DFT results

crystal  space group  case  theory  remark  result  lab value
Mn3Mg2STe4  R3m  -  r2SCAN+rVV10  not the ground state; doubtful: it includes the strain energy of another functional's geometry  formation energy -0.80 eV/atom  -
InGaPSb  P3m1  -1% biaxial strain in the (0001) plane  MGGAC  -  density of states within about 0.2 eV of the Fermi level 0.061 states/eV per atom  -
TaVPd2  P4mm  -  LDA  -  computed band gap 0.00 eV  -
monoclinic Sc2O3  -  -0.75% uniaxial strain along [001]  PBEsol  without LO-TO splitting  highest zone-center phonon frequency 679 cm-1  unstrained Sc2O3 (Ia-3): highest zone-centre phonon = 669 cm⁻¹ (powder, Raman)
CoPtNi  Imm2  -  r2SCAN  -  formation energy -0.11 eV/atom  -
Zn3TeS2  I212121  +3% biaxial strain in the (001) plane, other dimensions held  r2SCAN  -  mean distance to the nearest neighbour 2.481 Å; shortest distance from Zn to its first shell of neighbours 2.430 Å; longest distance from Zn to its first shell of neighbours 2.681 Å  -
Na2TaBiO6  R3  -  HSE06  -  formation energy -1.87 eV/atom  -
AuC2N3  Cmcm  -  HSE06+D3  without LO-TO splitting  highest zone-center phonon frequency 2523 cm-1  -
NbPt2Al3  P4/mmm  -  HSE06  -  computed band gap 0.00 eV  -
Sc3YO  Pm-3m  at 0.5 GPa  HSE12s  -  lowest optical phonon at the zone centre (negative if imaginary) 110.3 cm⁻¹  -
CaMg2Sb2  P-3m1  +2% biaxial strain in the (0001) plane  HSE06@PBE  -  computed smallest direct gap 1.560 eV  -
LiBrF2  P63/mmc  -  rMGGAC  -  mean electron effective mass 0.91 m_e  -
W4Ru  I4/m  -  MS-PBEl  -  density of states within about 0.2 eV of the Fermi level 0.824 states/eV per atom  -
CaPbHf2O6  Imm2  on the lattice of SrPbHf2O6  LDA  -  computed band gap 3.21 eV  -
LaCuN  P4/nmm  -  PET-MAD-S 1.6 (machine-learned potential)  -  lowest optical phonon at the zone centre (negative if imaginary) -25.58 cm⁻¹  -
K2CaTa2O7  I4/mmm  -  r2SCAN+D3(BJ)  without LO-TO splitting  highest zone-center phonon frequency 819 cm-1  -
Mn2CoAl  F-43m  +3% shear strain between [110] and [001]  optB86b-vdW  doubtful: the run may have ended in a false, metastable or unconverged electronic or spin state  largest spin moment on one atom 2.875 μB  -
TiSn2C3  P63mc  -  r2SCAN  -  computed smallest direct gap 2.005 eV  -
Na3Ti2CoO6  C2/m  -  LDA  -  largest spin moment on one atom 2.153 μB  -
beta-CoGa  -  +1% uniaxial strain along [001]  LDA  -  energy relative to the unstrained cell 0.252 meV/atom; uniaxial stress, positive in tension 0.738 GPa  -
In2Al  P4/mmm  -  PBEsol  -  computed band gap 0.00 eV  -
MgCN2  R-3m  -  HSE06  -  computed smallest direct gap 5.905 eV  -
SeS  P1  +1.5% biaxial strain in the (010) plane  HSEsol  -  computed smallest direct gap 2.753 eV  -
InGa3P3Sb  R3m  -  r2SCAN+SOC  -  formation energy -0.35 eV/atom  -
Sr3GeO5  P-43m  -  HSE06  -  lattice constant a 5.309 Å; density 4.611 g/cm³; mean distance to the nearest neighbour 2.112 Å; shortest distance from O to its first shell of neighbours 1.750 Å; longest distance from O to its first shell of neighbours 2.848 Å  -
La2Cu2GeSi  P4mm  on the lattice of La2Ru2GeSi  vdW-DF2  -  density of states within about 0.2 eV of the Fermi level 0.541 states/eV per atom  -
NbWTiC3  Amm2  -  r2SCAN  -  formation energy -0.21 eV/atom  -
Ti2Al  P63/mmc  -  HISS  -  volume 16.2 Å³/atom  -
In4AlGaN4Sb2  P1  -  r2SCAN  -  density of states within about 0.4 eV of the Fermi level 0.201 states/eV per atom  -
BaPdCuGa  R3m  -  HSE06  doubtful: it includes the strain energy of another functional's geometry  formation energy -0.54 eV/atom  -
Mg2SnHg3Se3Te3  Cm  -  PBEsol  -  shear modulus (Hill average) 10.53 GPa; Young's modulus (Hill average) 28.56 GPa; Poisson's ratio (Hill average) 0.356; longitudinal speed of sound in a polycrystal 2.765 km/s; transverse speed of sound in a polycrystal 1.309 km/s  -
rock-salt HfN  Fm-3m  +1% biaxial strain in the (111) plane  r2SCAN+D3(BJ)-ATM+SOC  -  volume 11.6 Å³/atom  unstrained HfN (Fm-3m): volume = 11.53 Å³/atom (diffraction)